compound; space group; case; functional; remark; highest zone-center phonon [cm-1]; measured
LuBrI2; P21/m; (010) plane strained biaxially by +1.5%, remaining dimensions unchanged; rVV10; without LO-TO splitting; 155; -
Ag2Ga2S3Te; C2; +0.75% biaxial strain in the (010) plane; PET-OMat-S (machine-learned potential); without LO-TO splitting; 313; -
beta-silver tetraiodocadmate; I-42m; biaxial ε_∥ = -2.4%, (100) plane; vdW-DF-cx; without LO-TO splitting; 155; -
Cs2BaMnBr6; P-3m1; -; PBEsol; without LO-TO splitting; 179; -
SbRh3; Pm-3m; -; BEEF-vdW; without LO-TO splitting; 219; -
MoWY2; P4mm; -; PBEsol; without LO-TO splitting; 233; -
NbSiAs; P4/nmm; same cell size and shape as NbSiSb; r²SCAN; without LO-TO splitting; 330; -
Mg3SnS4; P4/mmm; -; PET-OMAD-S (machine-learned potential); without LO-TO splitting; 297; -
Cu2ScAlO2Te2; P4mm; -; r²SCAN; without LO-TO splitting; 569; -
PbSn2Ta9; C2/m; biaxial ε_∥ = -3.6%, (100) plane; HSE06; without LO-TO splitting; 222; -
Mo4W3Ta; Pmmm; -; HSE06; without LO-TO splitting; 274; -
γ-tellurium(IV) oxide; -; under uniaxial strain of -2.4% in the [100] direction; PBEsol; without LO-TO splitting; 777; unstrained TeO2 (P43212): highest zone-centre phonon 786 cm⁻¹ (single crystal, 85 K, Raman scattering)